- Sr2ZrTiO6 (P4/mmm): GGA-PBE V/N 13.5 Å3/atom
- FePI (Pmn2_1, no. 31), +2% strain applied along the [010] axis: MACE-MPA-0 (machine-learned potential) (remark: doubtful: it relaxed to a cell whose proportions differ from the given one's by over 8%) V/N 19.7 Å3/atom
- ordered In0.5Al0.5P (P-4m2, no. 115): GFN1-xTB (tight binding) V/N 23.8 Å3/atom
- SnSb2Se2Te2, atomically thin sheet, εxx = +3.2%, other strain components zero, x ∥ shortest lattice vector: LDA (remark: doubtful) vacuum work function 4.92 eV
- Pb3S2Se (P-3m1, no. 164), -3% biaxial (0001) strain at constant perpendicular cell length: HSE theoretical direct band gap 0.452 eV
- ZrNb3C4 (R-3m, no. 166): PET-MAD-S 1.6 (machine-learned potential) V/N 11.7 Å3/atom
- ordered Ti0.5Zr0.5Ge0.5Si1.5 (C222, no. 21): PET-OMat-S (machine-learned potential) V/N 16.0 Å3/atom
- LaGa2 (P6/mmm, no. 191), (0001) in-plane biaxial strain of +0.5%: r²SCAN V/N 24.1 Å3/atom [expt.: unstrained LaGa2 (P6/mmm): volume = 23.79 Å³/atom (diffraction)]